| Compound | Space group | System | Method | Remark | Result | observed |
|---|---|---|---|---|---|---|
| KLiPbN2 | P-4m2 | - | GGA-PBE | without LO-TO splitting | highest phonon wavenumber at q = 0 (without LO–TO splitting) 444 cm-1 | - |
| Ca4PdO6 | R-3c | - | PET-MAD-S 1.6 (machine-learned potential) | - | cell volume per atom 13 Å3/atom | - |
| ordered W0.5Mo0.5N | P-6m2 | - | GGA-PBE | - | theoretical density 12.59 g/cc; mean NN distance 2.177 Å; lattice constant a 2.843 Å; c lattice constant 11.60 Å; mean distance d_avg of the 6 nearest atoms from the W site 2.188 Å | - |
| CdCoO2 | Pmc2_1 | ferromagnetic (100) planes stacked antiferromagnetically | GGA-PBEsol | doubtful | DOS near EF (about ±0.4 eV) 0.531 states/eV per atom | - |
| trigonal Te | - | uniaxial strain ε = -2.25% along [11-20] | GGA-PBEsol | - | cell volume per atom 32 Å3/atom | unstrained Te (P3221): volume = 33.77 Å³/atom (diffraction) |
| BiVO4 | Cmmm | - | SevenNet-l3i5 (machine-learned potential) | - | cell volume per atom 13 Å3/atom | BiVO4 (Pbcn): volume = 13.46 Å³/atom (diffraction) |
| BiIn2SbTe6 | - | sheet, -1% uniaxial strain along a shortest lattice vector | GGA-PBE | - | transverse in-plane strain ε_trans 0.341 % | - |
| NbReB | Fmmm | - | GGA-PBE | - | lattice constant a 4.844 Å; cell length b 7.773 Å; c lattice constant 8.002 Å; theoretical density 12.78 g/cc; mean NN distance 2.389 Å | - |
| Fe2Nb2O7 | Ima2 | - | PBE+U | - | largest atomic spin magnetic moment 3.730 μ_B | - |
| PbAlSiH | P3m1 | - | optB88-vdW | - | enthalpy of formation 0.2 eV/atom | - |
| PbSnS2 | - | nanosheet, in-plane strain: +1.5%, biaxial | HSE06@PBE | doubtful | ionization energy 5.2 eV | - |
| Ga4Al2SbAs5 | P3m1 | - | GGA-PBEsol | - | cell volume per atom 24 Å3/atom | - |
| cubic MoC | - | - | optB86b-vdW | without LO-TO splitting | highest phonon wavenumber at q = 0 (without LO–TO splitting) 390 cm-1 | - |
| K2HF | P4/mmm | +3% biaxial strain in (110), no Poisson relaxation | GGA-PBEsol | - | lowest zone-center optical phonon frequency (negative if imaginary) 85.82 cm-1; orientationally averaged electronic relative permittivity εr,∞ 2.365; mean long-wavelength refractive index 1.538 | - |
| CsCl-type MnZn | - | (001) in-plane biaxial strain of -0.8% | RPBE | - | total magnetic moment per atom 0.0 μB/atom | - |
| Sr2HfSnO6 | P4/mmm | - | HSE06@PBE | - | calculated minimum direct band gap 4.497 eV | - |
| GaAl2BN4 | P3m1 | at 12 GPa | MACE-MPA-0 (machine-learned potential) | - | cell volume per atom 9 Å3/atom | - |
| ordered Sn0.5Ge0.1Si0.4 | R3m | (11-20) in-plane biaxial strain of +2% | PET-MAD-S 1.6 (machine-learned potential) | - | cell volume per atom 28 Å3/atom | - |
| Cs2MnSnTe4 | Fddd | uniaxial strain ε = +3.6% along [010] | BLYP | - | cell volume per atom 47 Å3/atom | unstrained Cs2MnSnTe4 (Fddd): volume = 41.67 Å³/atom (diffraction) |
| ZrSnO4 | Cmmm | cell parameters taken from GeSnO4 | HSEsol | - | calculated minimum direct band gap 4.564 eV | - |
| Fe2CoPd | Pmmm | - | PET-OMat-S (machine-learned potential) | - | K0 172 GPa | - |
| Ru2Mo | P-3m1 | - | rSCAN | - | DOS near EF (about ±0.2 eV) 0.923 states/eV per atom; mean Fermi velocity ⟨vF⟩ 4.111 10⁵ m/s | - |
| CoSO4 | Cmcm | at a pressure of 3 GPa | PET-OMat-S (machine-learned potential) | - | lowest zone-center optical phonon frequency (negative if imaginary) 137.4 cm-1 | - |
| SrCa2Zr2Nb2O12 | R-3m | - | GGA-PBE | - | reciprocal of the direction-averaged inverse hole effective mass 1.406 m₀ | - |
| CsNa2CuS2 | P4mm | - | GGA-PBEsol | without LO-TO splitting | highest phonon wavenumber at q = 0 (without LO–TO splitting) 381 cm-1 | - |
| Nb2CSi | Pmmn | cell parameters taken from Hf2CSi | LAK | - | DOS near EF (about ±0.2 eV) 0.477 states/eV per atom | - |
| V4CN3 | Pm-3m | cell parameters taken from Ti4CN3 | GGA-PBE | - | K0 185 GPa | - |
| Y2Sc3N5 | C2/m | - | PET-OMat-S (machine-learned potential) | - | Hill shear modulus 129.6 GPa; VRH Young's modulus 310.0 GPa | - |
| Ge4NF4Cl | - | sheet | HSE06@PBE | - | calculated energy band gap 4.1 eV | - |
| W2MoGeSi5 | I4mm | - | PET-MAD-S 1.6 (machine-learned potential) | - | lowest zone-center optical phonon frequency (negative if imaginary) 109.7 cm-1 | - |
| Sr2CrGaO5 | Ima2 | - | PBE+U | - | cell volume per atom 14 Å3/atom | - |
| Sr2TiMoO6 | I4/m | +2% biaxial strain in the (110) plane | MACE-MPA-0 (machine-learned potential) | - | E(ε) − E(0) 9.130 meV atom⁻¹; direction-averaged in-plane stress σip (positive for tension) 5.688 GPa | - |